How well do first-principles methods describe Ba2CoCl6 (P21/c)?

Volume
- experiment: 26.37 Å³/atom (diffraction)
- calculated, r2SCAN+U+rVV10: 25.9 Å³/atom